DFT results

Formula; Space group; Case; expt.; Method; Remark; Result
SrCo2NiF8; P2/m; -; -; MACE-MPA-0 (machine-learned potential); "not the ground state; doubtful"; volume 14 Å³ per atom
Ge5SSe5Te4; P3m1; -; -; rev-vdW-DF2; -; volume 24 Å³ per atom
Hf5Fe; C2/m, no. 12; +1% uniaxial deformation along [001]; -; r²SCAN; -; "lattice constant a 10.67 Å; lattice constant b 3.212 Å; lattice constant c 7.461 Å; density 13.15 g/cm³; mean distance to the nearest neighbour 2.760 Å; shortest distance from Fe to its first shell of neighbours 2.551 Å"
NaAlSiS4; I-4; -; -; vdW-DF-C09; -; volume 23 Å³ per atom
Sc4Ag2AuAl; R-3m; -; -; vdW-DF3-opt2; -; density of states within about 0.2 eV of the Fermi level 0.856 states/eV per atom
BaCu3O4; Cmmm; +0.75% uniaxial strain along [001]; -; r²SCAN; doubtful; magnetic moment 0.1 μB per atom
Fe2B; I4/mcm, no. 140; -; ordered moment = 1.9 μB (tetragonal CuAl2-type, for Fe); r2SCAN+rVV10; -; "density of states within about 0.2 eV of the Fermi level 0.474 states/eV per atom; spin polarisation near the Fermi level -51.65 %; largest spin moment on one atom 2.431 μB"
HgCdSeTe; P-4m2, no. 115; -; -; Stillinger-Weber (force field); -; "elastic constant C44 23.69 GPa; Poisson's ratio (Hill average) 0.314; longitudinal speed of sound in a polycrystal 3.238 km/s; transverse speed of sound in a polycrystal 1.685 km/s; elastic Debye temperature 179.1 K"
V2MoAl; P42/mmc; -1.5% uniaxial strain along [110], other dimensions held; -; r²SCAN; -; "mean distance to the nearest neighbour 2.463 Å; shortest distance from Mo to its first shell of neighbours 2.457 Å; longest distance from Mo to its first shell of neighbours 2.963 Å"
Mn3Ga4; Immm, no. 71; -; -; mBEEF; doubtful: it includes the strain energy of another functional's geometry; formation energy -0.1 eV per atom
TiCo7; P-6m2, no. 187; -; -; MS-B86bl; doubtful; "density of states within about 0.2 eV of the Fermi level 0.971 states/eV per atom; spin polarisation near the Fermi level -64.16 %; largest spin moment on one atom 1.752 μB"
TiMn2Al; P4/mmm, no. 123; -; -; GGA-PBEsol; -; formation energy -0.3 eV per atom
Sb2S2Se; R-3m, no. 166; -; -; SCAN+rVV10; -; volume 25 Å³ per atom
Cs4KCuO2Se; P4/mmm, no. 123; -; -; GGA-PBEsol; -; electron effective mass 0.46 electron masses
Sn8Ge3C5; Pm, no. 6; -; -; PET-OMAD-S (machine-learned potential); -; lowest optical phonon at the zone centre (negative if imaginary) -53.85 cm⁻¹
YPd5Se; P4/mmm; +1.5% uniaxial strain along [001]; -; GGA-PBEsol; -; "reflectance at 589 nm 54.90 %; refractive index at 589 nm 3.341; extinction coefficient at 589 nm 3.284; refractive index at 193 nm 1.373; extinction coefficient at 193 nm 1.668"
Ru3Pt; Imm2, no. 44; strained +3% in shear between [100] and [010]; -; r2SCAN+SOC; -; "density of states within about 0.2 eV of the Fermi level 1.034 states/eV per atom; mean Fermi velocity 3.855 10⁵ m/s"
cubic BaTiO3; -; at 8 gigapascals; BaTiO3 (P4mm) at ambient pressure: electron mass = 6.5 m_e; r²SCAN; -; electron effective mass 0.61 electron masses
Ga3Al5N7P; P3m1, no. 156; -; -; GGA-PBEsol; -; formation energy -0.9 eV per atom
CdSbS2Cl; C2/m, no. 12; -; -; GGA-PBEsol; -; calculated band gap 1.6 eV
Ge4SiC3; R3m; -; -; LDA (VWN); -; density of states within about 0.2 eV of the Fermi level 0.251 states/eV per atom
ZrNb2MoSi4; R-3m, no. 166; -; -; PET-OMAD-S (machine-learned potential); -; "elastic constant C44 100.1 GPa; Poisson's ratio (Hill average) 0.403; longitudinal speed of sound in a polycrystal 5.568 km/s; transverse speed of sound in a polycrystal 2.248 km/s; elastic Debye temperature 296.3 K"
Nb9S8; P1; on the lattice of V9S8; -; LDA; -; density of states within about 0.4 eV of the Fermi level 0.396 states/eV per atom
anti-rutile Ti2N; -; +1.2% equibiaxial strain in (100); -; r²SCAN; -; "density of states within about 0.2 eV of the Fermi level 0.462 states/eV per atom; energy relative to the unstrained cell 3.806 meV/atom; mean in-plane stress, positive in tension 4.164 GPa"